In6AlP5Sb2 (R3m), +1.2% biaxial strain in the (0001) plane | PBEsol | average volume per atom: 27.6 Å³ per atom
cubic IrNi (Pm3̄m) | HSE06 | average volume per atom: 12.1 Å³ per atom
ZnSiO3 (Amm2) | SevenNet-0 (machine-learned potential) | average volume per atom: 13.4 Å³ per atom [expt.: ZnSiO3 (C2/c): volume = 11.05 Å³/atom (diffraction)]
C4Br2F6Te (C2/c), at 1.5 GPa | rVV10 | calculated Eg: 2.10 eV
BeCu2ZrS4 (Ama2) | HSE06 | density ρ: 4.134 g/cm^3 | mean NN distance: 2.197 angstrom | lattice parameter a: 7.424 angstrom | unit-cell edge length b: 8.692 angstrom | lattice constant c: 8.854 angstrom
monoclinic ordered Ta₀.₅Nb₀.₅Co (P2₁/m) | r2SCAN | E_form: -0.11 eV per atom
monoclinic BePb₂SnTe₄ (P2/m) | PBEsol | E_form: -0.16 eV per atom
monoclinic ordered NbSe₀.₇₅S₁.₂₅ (Cm), ordered Cm structure with 50% unlike-atom pairs | LDA (remark: doubtful: it includes the strain energy of another functional's geometry) | energy measured from that of the Cm ordering with an unlike-pair fraction of 58%: 1.263 meV atom⁻¹
trigonal AgHf₂N₃ (P3̄m1), lattice fixed to that of NaHf₂N₃ | HSE06 (remark: doubtful) | hole conductivity effective mass (directional harmonic mean): 0.942 m_e
triclinic Ag₂HgSiSeTe₃ (P1) | HSE06 | calculated Eg: 1.02 eV
cubic C₄H₁₂Br₄FeP (F4̄3m), pressurized to 2 GPa | rVV10 | average volume per atom: 13.1 Å³ per atom
Ni4Sn (R-3m) | LDA | average DOS within approximately ±0.2 eV of the Fermi level: 1.446 states/eV per atom | spin polarization P close to the Fermi level: -56.85 % | maximum spin magnetic moment on a single atom: 0.604 μ_B
B2 CoFe (Pm-3m), +4.5% biaxial strain in the (110) plane | PBEsol | average DOS within approximately ±0.2 eV of the Fermi level: 0.791 states/eV per atom | ⟨vF⟩: 3.656 10⁵ m/s | spin polarization P close to the Fermi level: -61.91 % | maximum spin magnetic moment on a single atom: 2.766 μ_B | magnetocrystalline anisotropy energy (positive for an easy axis): -0.068 meV atom⁻¹ | MCA energy density (+ easy axis, − easy plane): -0.943 MJ/m³ [expt.: unstrained Fe0.5Co0.5 (alloy): magnetic anisotropy constant = -0.0068 MJ/m³ (293 K, K1; composition in %); unstrained CoFe (Pm-3m): ordered moment = 2.9 μB (for Fe, ordered alloy, neutron diffraction and magnetometer)]
trigonal Cs₂LiRhF₆ (P3̄m1) | LDA+U | C33: 86.78 GPa | C44: 9.99 GPa | Voigt-Reuss-Hill Poisson ratio ν_VRH: 0.326 | longitudinal acoustic velocity (polycrystalline average): 3.467 km s⁻¹ | S-wave velocity of the polycrystalline material: 1.762 km s⁻¹ | Debye temperature derived from elastic moduli: 236.2 K
monoclinic HfSn₃S₄Se₄ (Pm) | vdW-DF-cx | calculated Eg: 0.00 eV
CdSn5O6, sheet, +0.8% biaxial strain in its plane | r2SCAN (remark: doubtful) | electron affinity χ: 3.17 eV
orthorhombic Na₂ZnSnSe₄ (Fmm2) | SOGGA | average volume per atom: 22.7 Å³ per atom
trigonal ZrSn₂SSe₅ (P3m1) | GW (G₀W₀@PBE) | calculated smallest direct gap: 1.571 eV
monoclinic Ag₃PTe₂S₂ (Pc) | HSE06 | calculated smallest direct gap: 1.767 eV
monoclinic SOI₂ (P2₁/m) | LDA | CBM effective mass: 0.58 m_e
trigonal HfAlNbN₃ (P3m1) | TASK | average DOS within approximately ±0.4 eV of the Fermi level: 0.174 states/eV per atom
rhombohedral BaSrRhGe (R3m), biaxial ε∥ = -1%, (0001) plane | SG4 | calculated Eg: 0.00 eV
trigonal Hg₃Zn₅S₅Se₃ (P3m1), biaxial ε∥ = +0.5%, (0001) plane | r2SCAN | εzz (z normal to the (0001) plane): -0.355 %
rhombohedral Bi₂TeI (R3̄m) | LDA | average volume per atom: 35.7 Å³ per atom